DFT-PBEsol predicts that tetragonal SiO2 (silicon(IV) oxide) in #141 has a cell volume per atom of 8.6 Å³ per atom. Experiment gives SiO2 (P3121) a volume of 12.56 Å³/atom (diffraction).

MACE-MPA-0 (machine-learned potential) predicts that AlN (aluminium nitride) (+1% biaxial strain in the (10-10) plane) has an E(ε) − E(0) of 2.220 meV atom⁻¹ and an average in-plane normal stress (+ tensile, − compressive) of 3.352 GPa.

DFT-PBEsol gives delta-TiH2 in Fm-3m (-1.5% biaxial strain in the (110) plane) a cell volume per atom of 7.0 Å³ per atom. Measurements on unstrained TiH2 (Fm-3m) find a volume of 7.25 Å³/atom (diffraction).

DFT-PBEsol predicts that K4CuAlF8 in C2/m (-1% biaxial strain in the (001) plane) has a lattice constant a of 13.87 angstrom, a cell length b of 3.787 angstrom, a lattice parameter c of 8.638 angstrom, a theoretical density of 3.071 g/cc, a mean nearest-neighbour distance of 2.112 angstrom and a distance from potassium to the closest atom in its first coordination shell of 2.469 angstrom.

DFT-PBEsol predicts that orthorhombic perovskite strontium hafnium oxide in #62 (+3.6% biaxial strain in the (001) plane, other dimensions held) has an average in-plane normal stress (+ tensile, − compressive) of 11.68 GPa.

DFT-PBE gives 4H-carborundum in #186 (-0.75% biaxial strain in the (0001) plane) an E(ε) − E(0) of 2.194 meV atom⁻¹ and an average in-plane normal stress (+ tensile, − compressive) of -4.476 GPa.

DFT (LDA) gives cubic InMg4Y in #216 a theoretical density of 3.579 g/cc, a mean nearest-neighbour distance of 3.075 angstrom, a lattice constant a of 8.235 angstrom and a mean distance between the magnesium site and the 6 closest atoms of 2.912 angstrom.

DFT (LDA) gives trigonal RuTaN2 in #156 an E_f of -0.75 eV per atom.